Simulation summary

* In2B3N3P2 in Cm: r2SCAN atomic volume 11.8 A^3/atom
* AlGaNP in Pm, +2.25% [010]/[100] shear strain: r²SCAN+D3(BJ) mean density of states in a window of roughly ±0.2 eV centred on EF 0.054 states/eV per atom
* Ti2FeO3Se in Cm: PBEsol magnetization M 0.28 μ_B/atom
* Al3Cu2 in P-3m1, +0.8% biaxial strain parallel to (0001): PBEsol atomic volume 14.7 A^3/atom
* AlGa4As4Sb in Imm2, uniaxial [001] strain of -3.6%: GW (G0W0 from PBEsol) computed band gap 0.74 eV
* stannic oxide (SnO2) in Cc: PW91 computed band gap 2.07 eV; vs experimental value: SnO2 (P42/mnm): band gap 3.6 eV (bulk)
* wurtzite silicon carbide, initially wurtzite: PBE atomic volume 10.6 A^3/atom; vs experimental value: volume 10.34 Å³/atom (diffraction)
* Mg3SSeTe in P3m1: PBE C13 27.66 GPa, C33 76.01 GPa, C44 12.83 GPa, polycrystalline longitudinal sound velocity 4.540 km/s, shear sound speed (polycrystalline) 2.248 km/s, θD from the mean sound velocity 247.9 K
* CuNi3 in I4/mmm: SevenNet-0 (machine-learned potential) relative energy vs. the R-3m polymorph -6.65 meV atom⁻¹
* Nb4TaAs5 in C2/m: PBEsol mean density of states in a window of roughly ±0.2 eV centred on EF 0.585 states/eV per atom
* rhombohedral antimony, -2.25% biaxial strain parallel to (10-10), zero out-of-plane strain: PET-OMat-S (machine-learned potential) E_strain 8.327 meV atom⁻¹, average in-plane stress (σxx + σyy)/2 (tensile > 0) -2.031 GPa
* MgB2 in P6/mmm, on the lattice of HoB2: MACE-MPA-0 (machine-learned potential) C44 28.94 GPa, Poisson's ratio (Hill) 0.172, polycrystalline longitudinal sound velocity 8.442 km/s, shear sound speed (polycrystalline) 5.312 km/s, θD from the mean sound velocity 767.0 K; vs experimental value: unstrained MgB2 (AlB2 type, P6/mmm): Debye temperature 750 K (calorimetric, specific heat)